Simulation summary

Formula & Space group & Case & Functional & Calculated lowest direct bandgap [eV] & lab value \\
\hline
SrMg2Ti2O7 & Imm2 & at 8 GPa & hybrid DFT (HSE06) & 4.484 & - \\
SnBe$_{2}$SiP$_{4}$ & No. 82 & - & hybrid DFT (HSE06) & 1.910 & - \\
SnCd$_{4}$SiO$_{8}$ & No. 82 & at the lattice parameters of Zn$_{4}$SnSiO$_{8}$ & r2SCAN+D3(BJ)-ATM & 1.287 & - \\
W$_{2}$S$_{3}$Se & No. 156 & - & rev-vdW-DF2 & 1.424 & - \\
BeO & No. 223 & 15 GPa & PBE0 & 8.099 & BeO (wurtzite, P63mc) at ambient pressure: band gap = 10.6 eV \\
AgLaTiO4 & P4/nmm & - & hybrid DFT (HSE06) & 2.724 & - \\
Cd$_{3}$PbSe$_{2}$Te$_{2}$ & No. 38 & - & hybrid DFT (HSE06) & 2.047 & - \\
Ga$_{6}$P$_{3}$SbAs$_{2}$ & No. 8 & - & HSEsol & 0.937 & - \\
ZnCaSi$_{2}$N$_{4}$ & No. 82 & - & HSE12s & 4.687 & - \\
HP1-SiS$_{2}$ & No. 14 & uniaxial [010] strain of +1.6% & HSE06+D3 & 4.584 & - \\
SnGeSeTe & No. 160 & (0001) plane strained biaxially by +3% & hybrid DFT (HSE06) & 0.719 & - \\
Al$_{2}$Ga$_{3}$P$_{3}$Sb$_{2}$ & No. 160 & at the lattice parameters of Ga$_{3}$Al$_{2}$P$_{3}$As$_{2}$ & hybrid DFT (HSE06) & 0.699 & - \\